DFT-HSE06 run on Sc7Bi7Sr16KIO48 (P-1) finished: volume per atom = 14 A^3/atom
r²SCAN+rVV10 run on CdTmCsTe3 (Cmcm) (remark: 4f levels left out) finished: theoretical band-gap energy = 1.8 eV [measured: band gap = 2.01 eV (orthorhombic)]
DFT-HSE06 run on Ni3B2O6 (Pnnm) finished: volume per atom = 9 A^3/atom [measured: volume = 9.07 Å³/atom (diffraction)]
DFT-r2SCAN run on (012)-oriented HfPb5Si4O15 surface (P1) finished: surface energy σ = 0.5 J/m2
DFT-r2SCAN run on Sc2BeGeS6 (P21/c) finished: bulk modulus B = 39 GPa
DFT-r2SCAN run on InTa3S6 (P-62m), (0001) surface finished: surface energy σ = 0.1 J/m2
DFT-r2SCAN run on Pt3Ni (P4/mmm) finished: modulus of rigidity = 95 GPa, tensile modulus = 254 GPa
a learned potential run on PtNiKGe2 (F222) finished: MLIP-relaxed energy of the most stable alternative polymorph from a structure search relative to the MLIP-relaxed crystal = -30 meV per atom
DFT (LDA) run on Pt5Si4 (P21/m), (001) surface finished: surface energy σ = 1.7 J/m2
r²SCAN+U+rVV10 run on MnAg2TeO6 (Imma) finished: modulus of rigidity = 79 GPa, tensile modulus = 202 GPa
DFT-r2SCAN run on (011)-oriented Hf3GaY2N3 surface (Cmcm) finished: surface energy σ = 1.9 J/m2
DFT-r2SCAN run on Ca4TiN4 (P-1), (011) surface finished: surface energy σ = 1.2 J/m2
DFT-r2SCAN run on Ag6Ga7O14 (R-3), (02-21) surface finished: surface energy σ = 1.0 J/m2
r²SCAN+rVV10 run on CaSiS3 (C2/c) finished: volume per atom = 23 A^3/atom
DFT-r2SCAN run on ceria (CeO2) finished: volumetric mass density = 7.11 g cm⁻³, atomization energy per atom = 6.94 eV per atom [measured: density = 7.13 g/cm³ (298 K)]
r²SCAN+rVV10 run on Ni7AuGa16S32 (C2/m) finished: E_f = -0.7 eV per atom